Calculated properties

crystal, symmetry, case, method, remark, result, experiment
Ge2SbGaTe5, P3m1, "P3m1 ordering, 30% unlike pairs", DFT-LDA, -, V/N 27.3 Å³ per atom, -
alpha-gallium mononitride, -, "+2% biaxial strain parallel to (0001), zero out-of-plane strain", r2SCAN meta-GGA, without LO-TO splitting, ω_max(Γ) 670 cm⁻¹, "unstrained GaN (P63mc): highest zone-centre phonon = 692 cm⁻¹ (300 K, inelastic x-ray scattering)"
MoSSe, -, "sheet, uniaxial strain of +0.8% in the sheet plane, transverse to the shortest primitive vector", HSE06@PBE, doubtful, electron affinity 3.90 eV, -
Cd2SSe, P3m1, -, GW (G0W0 from PBE), -, computed minimum vertical band gap 1.526 eV, -